First-principles data

Formula  Symmetry  Case  Method  Mean atomic volume [Å^3/atom]  expt.
zinc telluride  P6$_{3}$mc  at 4 GPa  bond-order (force field)  26  ZnTe (F-43m) at ambient pressure: volume 28.22 Å³/atom (diffraction)
indium oxide  P$\bar{3}$m1  -  LDA+U  12  In2O3 (R-3c): volume 12.61 Å³/atom (diffraction)